DFT results

MgCo7O8 [#156]
functional: MACE-MPA-0 (machine-learned potential)
remark: not the ground state
volume: 12.4 Å³ per atom

AuHgSn8 [C222], -1.6% uniaxial strain along [100]
functional: PET-MAD-S 1.6 (machine-learned potential)
volume: 26.4 Å³ per atom

Zr2CSi [#59], pressure: 3 GPa
functional: PET-OMat-S (machine-learned potential)
volume: 15.9 Å³ per atom

ZrSiO4 (zirconium orthosilicate) [#18]
functional: rigid-ion Morse (force field)
volume: 10.5 Å³ per atom
experimental value: ZrSiO4 (I41/amd): volume 10.90 Å³/atom (diffraction)

Na3AuO2 [#167]
functional: DFT-PBE
volume: 16.7 Å³ per atom
experimental value: Na3AuO2 (P42/mnm): volume 17.97 Å³/atom (diffraction)

full-Heusler MnNi2Ge, +3% strain applied along the [001] axis
functional: PET-OMat-S (machine-learned potential)
volume: 12.1 Å³ per atom

wurtzite gallium(III) antimonide [#186]
functional: PBE+D3(BJ)
volume: 28.8 Å³ per atom

Ge2SbAsTe5 [#156]
functional: rev-vdW-DF2
volume: 28.8 Å³ per atom